With DFT-r2SCAN, we obtain for Be2MoC2 in P6_3/mmc a shear modulus μ of 247 GPa and an E-modulus of 571 GPa. Calculations on W2TaN5 in P3m1 with DFT-r2SCAN yield a ΔH_f of -0.54 eV/atom. With DFT-r2SCAN, we obtain for Zn3WO5 in P1 a ΔH_f of -1.73 eV/atom. With HSE06+D3, we obtain for Sn2ScSbS6 in Pc a ΔH_f of -0.89 eV/atom. Calculations on Mg9Mn6V5O20 in I-4m2 with r2SCAN+U yield a ΔH_f of -2.48 eV/atom. Calculations on VZnC in P1 with DFT-r2SCAN yield a ΔH_f of -0.32 eV/atom. Calculations on Al3Co4Fe2Nb3 in P-3m1 with DFT-PBEsol yield a magnetic moment of 0.33 μB/atom. Calculations on Ba5CAs2 in P2_1 with DFT-r2SCAN yield a V/N of 38.4 A^3/atom. Calculations on Sb4Te3 in P-3m1 with r2SCAN+rVV10 yield a B_0 of 34 GPa. With DFT-HSE06, we obtain for Al2InBeSiN5 in P2_1 a computed band-gap energy of 4.60 eV. In experiments on NbCuO3 (C2/m), the volume is 13.54 Å³/atom (diffraction). With r2SCANh, we obtain for NbCuO3 in R3c a V/N of 11.0 A^3/atom. Calculations on Nb5HfC4 in C2/m with DFT-r2SCAN yield a B_0 of 234 GPa. Calculations on Mn2VC in Pnma with DFT-r2SCAN yield a largest local moment of 2.09 Bohr magnetons, a J_s of 0.00 T and an abs(P(E_F)) of 0.00 %. With r2SCAN+DMFT at 600 K with a fixed double counting, paramagnetic, we obtain for Be2Co3V in P-3m1 a charge gap of the paramagnetic DMFT solution of 0.0 eV, a ratio of the DMFT effective mass to the band mass of 1.33, a γ_DMFT per f.u. of 3.6 mJ/(mol K²), a largest unscreened (instantaneous) local moment along one axis within DMFT of 1.75 Bohr magnetons and a largest long-time local moment (z component, paramagnetic DMFT) of 0.08 Bohr magnetons. With r2SCAN+rVV10, we obtain for CrMn2SbS6 in Cc a computed band-gap energy of 0.00 eV. With DD-r2SCANH, we obtain for calciborite (calcium metaborate) a computed band-gap energy of 9.95 eV.